Simulation summary

formula  space group  case  measured  method  remark  result
ordered GeS₀.₁₂₅Se₀.₈₇₅  Pm  Ga-for-Ge substitution (Ga_Ge) (site 4 of 6), 6.25% Ga-doped  -  HSE  -  computed largest eigenvalue gap in the neighborhood of the Fermi level 0.936 eV; computed occupied-unoccupied gap 0.000 eV
CrBiS₃  P1̄  -  -  DFT-LDA  -  computed largest eigenvalue gap in the neighborhood of the Fermi level 0.203 eV; computed occupied-unoccupied gap 0.203 eV
AuYO₂  R3̄m  -  -  HSEsol  -  computed largest eigenvalue gap in the neighborhood of the Fermi level 3.537 eV; computed occupied-unoccupied gap 3.537 eV
AgCrP₂S₆ (silver chromium thiophosphate)  P2/c  -  optical gap = 1.32 eV (300 K, absorption onset from transmission and reflection)  rVV10  not the ground state  computed largest eigenvalue gap in the neighborhood of the Fermi level 0.795 eV; computed occupied-unoccupied gap 0.795 eV
GaAg₂BO₄  I4̄  Zn-for-Ga substitution (Zn_Ga), 1 in every 5 substituted  -  r2SCAN+D3(BJ)-ATM  -  computed largest eigenvalue gap in the neighborhood of the Fermi level 0.865 eV; computed occupied-unoccupied gap 0.000 eV
chalcopyrite AgInSe2  I-42d  Sc substituting for Ag, 1 in 10  undoped AgInSe2 (I-42d): band gap = 1.18 eV  r2SCAN+D3(BJ)  doubtful: the moment doesn't fit the electron count, so bands are partly filled on this k-mesh  computed largest eigenvalue gap in the neighborhood of the Fermi level 0.430 eV; computed occupied-unoccupied gap 0.000 eV
HfCu₂SSe₂  P1̄  neutral vacancy on the S sublattice (V_S), 24-atom host supercell  -  HSE  -  computed largest eigenvalue gap in the neighborhood of the Fermi level 1.045 eV; computed occupied-unoccupied gap 1.045 eV
hexagonal tungsten disilicide  P6₂22  -  WSi2 (hexagonal, P6222): band gap = 0.4 eV (film, thermal gap from intrinsic region above 800 K, metastable phase, sheet resistivity vs temperature)  HSE  -  computed largest eigenvalue gap in the neighborhood of the Fermi level 0.469 eV; computed occupied-unoccupied gap 0.469 eV
ordered In₀.₅Al₀.₅P₀.₃₇₅As₀.₆₂₅  Cm  neutral antisite P on the As sublattice (P_As) (site 2 of 5), 32-atom host supercell  -  r²SCAN  -  computed largest eigenvalue gap in the neighborhood of the Fermi level 1.395 eV; computed occupied-unoccupied gap 1.395 eV
Ba2H3I  P-3m1  Sr substituting for Ba, 12.5% Sr  -  r2SCAN50  -  computed largest eigenvalue gap in the neighborhood of the Fermi level 5.467 eV; computed occupied-unoccupied gap 5.467 eV
Ba₂GeP₂  P2₁/c  Sb-for-Ge substitution (Sb_Ge), 1 in every 8 substituted  -  r2SCAN+D3(BJ)-ATM  -  computed largest eigenvalue gap in the neighborhood of the Fermi level 0.413 eV; computed occupied-unoccupied gap 0.000 eV
SnPbS₂  R3m  -  SnPbS2 (Pnma): optical gap = 1.05 eV  M05-2X  -  computed largest eigenvalue gap in the neighborhood of the Fermi level 2.860 eV; computed occupied-unoccupied gap 2.860 eV
KBiSe2  R3m  neutral Se vacancy (site 1 of 2), 28-atom cell  undoped KBiSe2 (R-3m): band gap = 1.09 eV (powder, diffuse reflectance)  GGA-PBEsol  -  computed largest eigenvalue gap in the neighborhood of the Fermi level 0.812 eV; computed occupied-unoccupied gap 0.812 eV
SnIrSe  P2₁/c  -  -  SG4  -  computed largest eigenvalue gap in the neighborhood of the Fermi level 0.476 eV; computed occupied-unoccupied gap 0.476 eV
Y3CuGeSe7  P63  Sn substituting for Ge, 1 in 4  -  GGA-PBEsol  -  computed largest eigenvalue gap in the neighborhood of the Fermi level 1.082 eV; computed occupied-unoccupied gap 1.082 eV
NiLa₂GeO₆  C2/m  neutral antisite Ni on the La sublattice (Ni_La), 30-atom host supercell  -  HSE  not the ground state  computed largest eigenvalue gap in the neighborhood of the Fermi level 2.099 eV; computed occupied-unoccupied gap 2.099 eV; total spin magnetic moment of the cell 7 μ_B; maximum site-projected spin moment 1.734 μ_B